First-principles data

According to HISS+SOC, orthorhombic SrPb2F6 (Immm, no. 71) has a computed band gap Eg of 6.0 eV.
At the HSEsol+SOC level, Nb3Mo2Rh (P4/mmm) shows a density of states within about 0.2 eV of the Fermi energy of 0.451 states/eV per atom.
In experiments on TaSi2 (P6422), the volume is 14.47 Å³/atom (diffraction). According to r²SCAN, orthorhombic TaSi2 (Cmcm, no. 63) has an atomic volume of 15 Å³ per atom.
According to r²SCAN+D4, trigonal In3Al3Sb2As4 (P3m1, no. 156) (under an applied pressure of 3 GPa) has an atomic volume of 26 Å³ per atom.
According to SevenNet-0 (machine-learned potential), monoclinic Ta2CrMn2Co (C2/m, no. 12) has a polycrystalline transverse sound velocity of 1.799 km/s and a Debye temperature from elastic constants of 256.4 K.
According to MACE-MPA-0+D3(BJ) (machine-learned potential), monoclinic K3RbGe2As4 (Cm, no. 8) (-1% uniaxial deformation along [100]) has an atomic volume of 30 Å³ per atom.
At the r²SCAN level, CdAs2 (I4122) (-2.25% uniaxial strain along [110], other dimensions held) shows a strain energy of 3.334 meV atom⁻¹ and a σ_uniaxial (tensile > 0) of -1.907 GPa.
When AuSn (P63/mmc) is measured, the volume is 22.35 Å³/atom (diffraction). According to GGA-PBEsol, monoclinic AuSn (P2/m, no. 10) has an atomic volume of 21 Å³ per atom.
At the AK13 level, Na2CdZrO4 (I-4) shows a mean high-frequency relative permittivity of 2.832, a direction-averaged n(0) of 1.683 and an extraordinary minus ordinary refractive index of 0.069.
At the HSE level, orthorhombic Hf3Zr2TiSn2 (Fmmm, no. 69) shows a computed band gap Eg of 0.0 eV.
At the HSE level, tetragonal RbKCa2P2 (P4mm, no. 99) (remark: doubtful: it includes the strain energy of another functional's geometry) shows a formation energy of -0.9 eV/atom.
At the SCAN+rVV10 level, HgGa4As4Se (R3m) shows an electron effective mass m* of 0.03 mₑ.